Computed values

AlGa<sub>2</sub>N<sub>3</sub> (space group No. 8); MACE-MPA-0 (machine-learned potential); cell volume per atom 11.3 Å³ per atom
BiLiO<sub>6</sub>Sn<sub>2</sub> (space group No. 146); r2SCAN (remark: doubtful: it includes the strain energy of another functional's geometry); formation enthalpy -1.78 eV per atom
α-AgSbS2 (space group C2/c), +1.5% uniaxial strain along [001]; r2SCAN; conduction-band effective mass 0.63 m_0
Gd<sub>2</sub>N<sub>3</sub>Ti (space group No. 71), +2% (100) biaxial strain, out-of-plane dimension fixed; PBEsol; magnetization M 2.31 μB per atom
Cu<sub>3</sub>S<sub>4</sub>Sb (space group No. 217); rSCAN; formation enthalpy 0.23 eV per atom [lab value: Cu3S4Sb (I-42m): formation enthalpy = -248 kJ/mol, or -0.321 eV/atom (powder, 298 K, EMF)]
ordered In<sub>0.5</sub>Ga<sub>0.5</sub>AlO<sub>3</sub> (space group No. 146); PBE; theoretical smallest direct gap 3.123 eV
Ta5B2Si (space group I4/mcm), on the lattice of V5B2Si; PBEsol; density of electronic states g(E) within roughly 0.4 eV on either side of the Fermi level 0.346 states/eV per atom
Cl<sub>3</sub>CsTl (space group No. 225), ε_[111] = -2%, uniaxial; PBE; harmonic mean of the directional hole effective masses 0.648 m_0; energy difference ΔE with respect to the unstrained lattice 0.400 meV atom⁻¹; longitudinal stress in uniaxial tension (+) or compression (−) -0.187 GPa
hcp Zn, ε_[0001] = -1%, uniaxial; PBE; cell volume per atom 15.2 Å³ per atom [lab value: unstrained Zn (P63/mmc): volume = 15.21 Å³/atom (diffraction)]
Sb (space group Pm-3m); vdW-DF-cx; cell volume per atom 29.4 Å³ per atom [lab value: volume = 31.55 Å³/atom (diffraction)]
N<sub>5</sub>Ta<sub>2</sub>W<sub>3</sub> (space group No. 8); PBEsol; density of electronic states g(E) within roughly 0.2 eV on either side of the Fermi level 0.415 states/eV per atom
CuO<sub>6</sub>Sn<sub>2</sub>Zn (space group No. 146), at 16 GPa; PBE+D3; total DOS at the Fermi energy 0.456 states/eV per atom; DOS spin polarization near E<sub>F</sub> -100 %; largest local magnetic moment (spin contribution) 0.636 μB
AgAu<sub>7</sub> (space group No. 47); PBE; cell volume per atom 17.8 Å³ per atom
La<sub>2</sub>MgO<sub>4</sub> (space group No. 139), ε_[110] = +2.4%, uniaxial; LDA (remark: doubtful); harmonic mean of the directional hole effective masses 1.752 m_0
FeSi-type OsSi (space group No. 198), (111) in-plane biaxial strain of -2%; r2SCAN; energy difference ΔE with respect to the unstrained lattice 17.60 meV atom⁻¹; mean biaxial stress (tension positive) -10.68 GPa
Be5Fe2Al4 (space group C2/m), -3.6% biaxial strain in the (001) plane; PBE (remark: doubtful); energy difference ΔE with respect to the unstrained lattice 30.86 meV atom⁻¹
TiHfCN (space group P4/mmm); PBEsol; density of electronic states g(E) within roughly 0.2 eV on either side of the Fermi level 0.300 states/eV per atom; average Fermi velocity 6.595 10⁵ m/s
Ba<sub>2</sub>P<sub>2</sub>Pb (space group No. 115); MACE-MPA-0 (machine-learned potential) (remark: without LO-TO splitting); maximum zone-center phonon frequency (no LO-TO splitting) 199 1/cm
PtS<sub>2</sub>Se<sub>2</sub>Sn, 2D sheet; LDA (remark: doubtful); ionization potential (IP) 5.63 eV
Al<sub>4</sub>N<sub>5</sub>Y (space group No. 139); r2SCAN; min. optical phonon freq. at Γ (imag. as negative) -184.8 1/cm
Ru<sub>3</sub>Si (space group No. 225); revPBE; magnetization M 0.41 μB per atom
BaF<sub>6</sub>FeNa (space group No. 163); r2SCAN; largest local magnetic moment (spin contribution) 4.290 μB
Cu<sub>2</sub>O<sub>4</sub>SnZn (space group No. 164), (0001) in-plane biaxial strain of +1.5%; rigid-ion Morse (force field); energy difference ΔE with respect to the unstrained lattice 4.026 meV atom⁻¹; mean biaxial stress (tension positive) 3.155 GPa
AgCu<sub>5</sub>Pt<sub>2</sub> (space group No. 65), +1.5% (010) biaxial strain, out-of-plane dimension fixed; PBEsol (remark: doubtful); density of electronic states g(E) within roughly 0.2 eV on either side of the Fermi level 0.380 states/eV per atom; energy difference ΔE with respect to the unstrained lattice 6.309 meV atom⁻¹
Li2Ag2Sn2Sb3As (space group Fmm2); PBE; cell volume per atom 27.2 Å³ per atom
BaTe<sub>2</sub> (space group No. 140), (001) in-plane biaxial strain of +1%; PBE0; theoretical smallest direct gap 2.674 eV
Ge<sub>2</sub>NdZn<sub>2</sub> (space group No. 139), at 0.5 GPa; PBE; magnetization M 0.71 μB per atom
MgO<sub>6</sub>Sb<sub>2</sub> (space group No. 65); HSE06 (remark: doubtful: it includes the strain energy of another functional's geometry); relative energy vs. P42/mnm ordering 76.96 meV atom⁻¹
AsSb<sub>6</sub>SiZr<sub>10</sub> (space group No. 162); r2SCAN; density of electronic states g(E) within roughly 0.4 eV on either side of the Fermi level 0.483 states/eV per atom
InN<sub>5</sub>Sc<sub>2</sub>Y<sub>2</sub> (space group No. 160), (11-20) in-plane biaxial strain of -3%; PET-OMat-S (machine-learned potential); energy difference ΔE with respect to the unstrained lattice 28.42 meV atom⁻¹; mean biaxial stress (tension positive) -12.10 GPa
CuI (space group No. 156); PBE+D3(BJ); ΔE relative to R3m -14.74 meV atom⁻¹
ordered Sn<sub>0.5</sub>Ge<sub>0.5</sub>N (space group No. 122), at 16 GPa; MACE-MPA-0 (machine-learned potential); cell volume per atom 13.1 Å³ per atom